[HSE] NiAs-type palladium monotelluride, +2.4% biaxial strain in the (10-10) plane: calculated band gap = 0.00 eV [lab value: unstrained PdTe (NiAs type, P63/mmc): band gap = 0 eV (a metal, no gap)]
[HSE] HfZr5Rh4Cu2 (#107): calculated band gap = 0.00 eV
[HSE] SrMgO2 (#152): calculated band gap = 4.79 eV
[r²SCAN-L] CaLaRu2Sn2 (#99): calculated band gap = 0.00 eV
[WC] LaInGe (#156): calculated band gap = 0.00 eV
[r²SCAN+SOC] In3PAs2 (#36): calculated band gap = 0.38 eV [lab value: In3PAs2 (alloy, F-43m): band gap = 0.7 eV (0 K, transmission edge and photoluminescence)]
[HSE03] ScCu2Al3 (#191): calculated band gap = 0.00 eV
[r²SCAN] CuHg2BS4 (#82), +0.75% uniaxial strain along [100]: calculated band gap = 0.40 eV